formula; symmetry; case; method; result; observed
VRh8 intermetallic; I4/mmm, No. 139; under 6 GPa pressure; HISS; calculated band gap 0.00 eV; -
Sr2PbB3P3O15; C2, No. 5; uniaxial [100] strain of +3%, laterally clamped; vdW-DF; calculated lowest direct band-gap energy E_dir 5.059 eV; -
Sc2S2Te; P-3m1, No. 164; -; SOGGA; harmonic average of the effective mass of holes over crystal directions 0.286 mₑ; -
D022 VAl3; I4/mmm; +3.6% shear strain between [100] and [001]; HSEsol; N(E) within ~0.2 eV of EF 0.118 states/eV per atom; -
Ca6In2O; Fm-3m; -; DFT-r2SCAN; average volume per atom 27.4 Å3/atom; -
Hf9Ni11 intermetallic; I4/m, No. 87; -; DFT-r2SCAN; "unit-cell edge length a 9.811 Å; cell length c 6.383 Å; density 12.17 g/cm³; average nearest-neighbor distance 2.610 Å; distance from nickel to the closest atom in its first coordination shell 2.589 Å; maximum first-shell Ni–neighbour separation r_max 3.092 Å"; a = 9.79, c = 6.53 Å (XRD)
α-CO; -; -; PET-MAD-S 1.6+D3(BJ) (machine-learned potential); bulk modulus 3 GPa; CO (P63/mmc): bulk modulus = 1.338 GPa (single crystal, 67.6 K, adiabatic)
Pd3Zn8 intermetallic; C2/m, No. 12; -; HISS; N(E) within ~0.4 eV of EF 0.209 states/eV per atom; -